chalcopyrite ZnSiAs2 (I-42d); r²SCANh; static dielectric constant: 11.8
body-centered tetragonal NbO2 (I4_1/a, #88); r²SCAN+D3; elastic constant C33: 400 GPa; elastic constant C44: 91.4 GPa; elastic constant C66: 53.1 GPa [expt.: C33 388 GPa (295 K, ultrasonic velocities), C44 94 GPa (low-temperature phase (distorted rutile), at low temperature), C66 57 GPa (single crystal, 293 K)]
alpha-CoI2 (P-3m1, #164); r²SCAN+D4; volume: 31.2 Å³ per atom
CrOCl (Pmmn, #59); RPBE (remark: it relaxed far from the starting structure); formation energy: -1.52 eV per atom [expt.: formation enthalpy -566.47 kJ/mol (298 K)]
PbFeO(BO3) (Pnma, #62); PBE0; spin moment of Fe: 3.99 μB
scheelite-type HfGeO4, at the r2SCAN geometry; RPA; bulk modulus: 246 GPa [expt.: bulk modulus 242 GPa (high-pressure angle-dispersive powder X-ray diffraction)]
CsYZnSe3 (Cmcm, #63); rVV10; formation energy: -1.43 eV per atom
Cu6Sn5 (C2/c, #15); PBE+D3; isotropic shear modulus: 41.7 GPa; isotropic Young's modulus: 109 GPa; isotropic Poisson's ratio: 0.307; elastic constant C11: 160 GPa; elastic constant C12: 65.5 GPa; elastic constant C13: 60.4 GPa [expt.: shear modulus 35.9 GPa (ultrasonic pulse-echo), Young's modulus 112.3 GPa (nanoindentation), Poisson's ratio 0.31 (ultrasonic pulse-echo)]